First-principles data

[GW (G0W0 from PBE)] trigonal Al₄Se₃S [No. 156]: calculated band gap = 2.0 eV
[LAK] tetragonal barium calcium lead oxide (BaCa₂PbO) [No. 123], +1% biaxial strain in (100), no Poisson relaxation: calculated band gap = 0.0 eV
[WC] TaTi3Si2Ge2 [Pmmm]: calculated band gap = 0.0 eV
[AM05] HfSiO4 [P2]: calculated band gap = 4.8 eV; vs measured: HfSiO4 (amorphous): band gap = 6.0 eV
[DFT (PBEsol)] tetragonal lanthanum boride (LaB₂) [No. 139], in the LaC₂ lattice: calculated band gap = 0.0 eV
[HSE06@PBE] orthorhombic magnesium zinc oxide (MgZnO₂) [No. 26]: calculated band gap = 3.7 eV; vs measured: Mg0.5Zn0.5O (alloy): band gap = 4.5 eV (film)
[GW (G0W0 from PBE)] cubic barium zirconium titanium oxide (Ba₂ZrTiO₆) [No. 225], +3% strain along [001], no Poisson relaxation: calculated band gap = 3.7 eV; vs measured: unstrained Ba2ZrTiO6 (alloy, Pm-3m): band gap = 3.3 eV (diffuse reflectance)
[DFT (PBE)] cubic perovskite lanthanum aluminum oxide, applied [110]–[001] shear of +2.25%: calculated band gap = 3.4 eV; vs measured: unstrained LaAlO3 (R-3c): band gap = 5.6 eV (single crystal, optical measurement)